Computed values

PBE run on ZnCaCl4, two-dimensional structure, ε_biax = +3% in plane finished: total energy per atom referenced to zero strain = 7.940 meV per atom, mean normal membrane stress (tension positive) = 1.066 N/m
PBE run on TaLuO4 [C2] (remark: doubtful) finished: hole effective mass (harmonic mean over directions) = 2.605 m_0
PBE run on MoHfN2 [P-3m1], biaxially strained by -1.5% in the (0001) plane finished: mean density of states in a window of roughly ±0.2 eV centred on EF = 0.252 states/eV per atom, mean carrier speed at the Fermi energy = 3.908 10⁵ m/s, total energy per atom referenced to zero strain = 8.703 meV per atom, mean biaxial stress (tension positive) = -8.723 GPa
PET-OMat-S (machine-learned potential) run on GaAg2Sr [R-3m] (remark: without LO-TO splitting) finished: maximum zone-center phonon frequency (no LO-TO splitting) = 154 1/cm
PBEsol run on TiZrBa2O6 [Pmm2], biaxially strained by -2% in the (001) plane finished: largest Ti–ligand distance in the first coordination shell = 2.019 angstrom, perpendicular strain ε⊥ along the (001) normal = 1.968 %
PBE run on Pb6S3SeTe2 [C2/m], uniaxially strained by -0.8% along [100] finished: largest Te–ligand distance in the first coordination shell = 3.246 angstrom, ⟨ε⊥⟩ = 0.266 %
r2SCAN run on AgRh2Mn7O12 [C2] finished: maximum site-projected spin moment = 4.500 μ_B
WC run on Mg3Sb2 [P-3m1] finished: calculated E_gap = 0.2 eV; vs experiment: band gap = 0.82 eV (0 K)
PBEsol run on GaInO3 [R3c], biaxially strained by +1.5% in the (0001) plane finished: cell volume per atom = 11 A^3/atom; vs experiment: unstrained GaInO3 (P63/mmc): volume = 11.42 Å³/atom (diffraction)
PBEsol run on omeiite (OsAs2), biaxially strained by +1% in the (010) plane finished: wavenumber of the lowest-lying optical phonon at the Brillouin zone centre (negative if imaginary) = 128.6 1/cm
PBE run on Al2GaSb3 [P3m1], under 4 GPa (remark: without LO-TO splitting) finished: maximum zone-center phonon frequency (no LO-TO splitting) = 341 1/cm
r2SCAN run on ZrTi2PbS6 [P4/mmm] (remark: doubtful) finished: mean density of states in a window of roughly ±0.2 eV centred on EF = 0.512 states/eV per atom
PET-OMAD-S (machine-learned potential) run on Al2YSc4N7 [R3m], under 12 GPa finished: cell volume per atom = 10 A^3/atom
PBEsol run on GaN finished: K0 = 188 GPa; vs experiment: bulk modulus = 195 GPa (wurtzite)
optB88-vdW run on Zn3S2Se [P3m1], biaxially strained by +1.5% in the (0001) plane finished: cell volume per atom = 22 A^3/atom
r2SCAN run on CsCl-type CsBr [Pm-3m], under 1 GPa finished: calculated minimum vertical band gap = 5.361 eV; vs experiment: CsBr (CsCl type, Pm-3m) at ambient pressure: band gap = 7.3 eV (mostly low-temperature values)
SevenNet-l3i5 (machine-learned potential) run on GaInN2 [P3m1] finished: cell volume per atom = 14 A^3/atom
r2SCAN run on SbVTe4 [P-6m2] finished: mean density of states in a window of roughly ±0.2 eV centred on EF = 0.388 states/eV per atom, electron spin polarization in an energy window around EF = 22.41 %, maximum site-projected spin moment = 1.334 μ_B
PBE run on TiVCu2 [Pmm2] finished: mean density of states in a window of roughly ±0.2 eV centred on EF = 0.816 states/eV per atom, mean carrier speed at the Fermi energy = 3.176 10⁵ m/s
PBEsol run on CrTaHfN3 [Imm2], keeping the HfTaNbN3 lattice finished: magnetic moment = 0.3 Bohr magnetons per atom
r2SCAN run on CSi3 [P-4m2] finished: mean density of states in a window of roughly ±0.2 eV centred on EF = 0.075 states/eV per atom
PET-OMAD-S (machine-learned potential) run on NbWMo2S5Se3, sheet, +1% biaxial strain in its plane finished: total energy per atom referenced to zero strain = 2.686 meV per atom, mean normal membrane stress (tension positive) = 1.407 N/m
rev-vdW-DF2 run on Mo3WS8 [P63/mmc] finished: hole effective mass (harmonic mean over directions) = 0.738 m_0, G_VRH = 42.88 GPa, E_VRH = 105.0 GPa, highest Γ-point phonon frequency of the simulation cell = 462.2 1/cm, energy per atom referenced to the Pmm2 atomic arrangement = -0.385 meV per atom, isotropic Poisson ratio (VRH) = 0.224
PBE run on Ir3PtGeSi3 [Pm] finished: cell volume per atom = 15 A^3/atom
PBE run on CoMo [P4/mmm] finished: lattice parameter along the a axis = 2.642 angstrom, c = 11.49 angstrom, calculated density = 9.626 g/cm^3, mean nearest-neighbour (NN) spacing = 2.538 angstrom, minimum nearest-neighbour distance for Mo = 2.613 angstrom
LDA run on Ge2SSe [Amm2] finished: electron effective mass m* = 0.27 m_0
PBE run on WHfO5 [I4mm], under 20 GPa finished: cell volume per atom = 14 A^3/atom
RPBE run on RuNiAl2 [P4/mmm] (remark: without LO-TO splitting) finished: maximum zone-center phonon frequency (no LO-TO splitting) = 367 1/cm
r2SCAN run on W2CdZnO8 [P2], uniaxially strained by +0.8% along [100] (remark: doubtful) finished: hole effective mass (harmonic mean over directions) = 1.121 m_0
PBE run on Si2CO6 [C222] (remark: doubtful) finished: hole effective mass (harmonic mean over directions) = 2.469 m_0
PET-OMat-S (machine-learned potential) run on MnCd3S4 [Amm2] finished: cell volume per atom = 25 A^3/atom
HSE06@PBE run on CaBaOS [Cmcm] finished: calculated minimum vertical band gap = 3.233 eV